Benchmark for pyrochlore Y2V2O7

### Lattice constant a
| source | value | notes |
|---|---|---|
| PBE+U | 10.11 Å | calculated |
| r2SCAN | 10 Å | calculated |
| expt. | 10.014 Å | X-ray diffraction |

### Curie temperature
| source | value | notes |
|---|---|---|
| r2SCAN+U | 59 K | calculated |
| HSE06 fit to orders, Monte Carlo, by the fit to orders in HSE06 | 36 K | calculated |
| expt. | 68 K | on a bulk sample |